Calculated properties

## NbCu2Au15In2 (C2/m)
HSE results
enthalpy of formation: -0.1 eV/atom

## Fe9Ni16Hg4Bi (P4/mmm)
r²SCAN results
enthalpy of formation: 0.2 eV/atom

## LiFe$_{7}$Co$_{16}$Sn$_{7}$P (I4mm)
r²SCAN results
V/N: 13 Å^3/atom

## ErNiIn (P-62m)
r²SCAN results
shear modulus: 32 GPa
E: 87 GPa

## Sr$_{3}$MoO$_{6}$ (R$\bar{3}$)
r²SCAN results
depth of the in-gap state of the self-trapped hole: 2.22 eV
self-trapping energy of the hole polaron: 0.88 eV

## Li3Cd20VSe24 (R3)
r2SCAN+rVV10 results
calculated E$_{gap}$: 0.7 eV

## As24 Na1 Sc28 Te8 (P-3m1, trigonal)
r2SCAN+rVV10 results
V/N: 23 Å^3/atom

## BaCdTe$_{2}$ (I4/mcm)
HSE results
p-type Fermi surface complexity factor calculated with the HSE06 hybrid functional: 0.9
HSE06 hole effective mass along the lightest direction: 0.42 m_0
m$_{h}$* in the heaviest direction (HSE06): 1.08 m_0
minimum vertical separation between the two highest valence bands near the VBM (HSE06): 0.24 eV
assured hole Fermi surface complexity factor (HSE06): 0.9
assured m*$_{DOS}$,h (HSE06): 0.49 m_0

## TlPa$_{3}$O$_{8}$ (R$\bar{3}$m), (0001)-oriented surface
r2SCAN+rVV10 results
E$_{vac}$ − E$_{VBM}$: 6.0 eV

## Rb$_{3}$BiS$_{3}$ (P2$_{1}$3)
r²SCAN results
shear modulus: 8 GPa
E: 20 GPa

## GeOsS (P212121)
DD-r2SCANH with spin-orbit coupling results
difference between the lowest direct and fundamental band gaps (E$_{dir}$ − E$_{g}$) in DD-r2SCANH: 0.29 eV

## NaCl-type BaO
r²SCAN results
remark: without LO-TO splitting
highest optical phonon frequency at Γ: 103 cm-1
experiment: highest zone-centre phonon = 146 cm⁻¹ (infrared TO mode)

## Rb7Hf32Cl39 (C2/m)
r2SCAN+rVV10 results
net magnetization: 0.0 Bohr magnetons per atom

## CaO2 (Pa-3)
HSE results
V/N: 13 Å^3/atom

## ordered Ba$_{0.5}$Ca$_{0.5}$O$_{2}$ (P$\bar{1}$), no spin
PBE0 results
enthalpy of formation: -1.9 eV/atom

## TlGd$_{4}$Al$_{3}$Ta$_{2}$O$_{16}$ (Pc)
r2SCAN+rVV10 results
remark: the magnetic order is undecided
net magnetization: 0.3 Bohr magnetons per atom

## Li$_{2}$CdGeO$_{4}$ (I$\bar{4}$2m)
r²SCAN results
V/N: 11 Å^3/atom
experiment: Li2CdGeO4 (Pmn21): volume = 11.65 Å³/atom (diffraction)

## Li$_{4}$Ca$_{3}$Si$_{2}$N$_{6}$ (C2/m)
HSE results
calculated E$_{gap}$: 3.5 eV

## Cu$_{6}$Mg$_{3}$Zn$_{4}$Al$_{4}$Se$_{16}$ (P1)
r²SCAN results
V/N: 22 Å^3/atom

## BiGaF$_{8}$ (C2/m)
HSE06+D3 results
net magnetization: 0.0 Bohr magnetons per atom

## ScCoC$_{2}$ (Amm2)
r²SCAN results
calculated E$_{gap}$: 0.0 eV

## Ca2Hg5In (Pmmn)
r²SCAN results
D$_{calc}$: 10.18 g cm⁻³
ΔE vs. competing phases: 18 meV per atom
cohesive energy (E$_{coh}$): 1.53 eV/atom
Fermi-level density of states: 0.40 per eV per atom

## BiSc(BO3)2 (R-3)
r2SCANh results
calculated minimum direct band gap: 5.17 eV
calculated band gap in the presence of spin-orbit coupling: 4.16 eV
D$_{calc}$: 5.44 g cm⁻³

## CsW3Te3 (P63/m), (10-10) surface
r²SCAN results
remark: on (10−10), next to Cs, Te and W
r2SCAN activation energy for H$_{2}$ dissociation from the gas phase: 2.08 eV
ΔE‡_diss(H$_{2}$*, r²SCAN): 2.14 eV
r2SCAN TS energy for H$_{2}$ dissociation relative to the gas-phase molecule and clean surface: 2.08 eV
dissociative chemisorption energy of H$_{2}$ with fragments on neighbouring sites at the r²SCAN level: 1.94 eV